LaYGeN2O2 (P3m1, trigonal) by DD-RSH-CAM → computed band gap Eg 3.26 eV
wolframite-type NiMoO4, under biaxial strain of -3% in the (001) plane, other dimensions fixed by PBEsol → computed band gap Eg 0.00 eV; vs observed: unstrained NiMoO4 (P2/c): band gap = 1.7 eV (polycrystal, 295 K, optical reflectance edge)